formula & symmetry & case & functional & remark & result & observed \\
\hline
strontium metavanadate & C2/m & +0.8% biaxial strain in the (010) plane & DFT (r2SCAN) & - & E_strained − E_unstrained 0.436 meV/atom; average in-plane stress (tensile positive) 0.676 GPa & - \\
ε-indium(II) selenide & - & +2.4% uniaxial strain along [0001] & DFT (LDA) & without LO-TO splitting & ω_max(Γ) 231 1/cm & unstrained InSe (P-6m2): highest zone-centre phonon 226 cm⁻¹ (Raman scattering) \\
ordered Mg0.25Zn0.75Se0.5Te0.5 & Pm & - & PET-OMat-S (machine-learned potential) & - & average volume per atom 27 Å³/atom & - \\
nitrate of potash & R32 & - & DSH & - & calculated Eg^dir 9.559 eV & - \\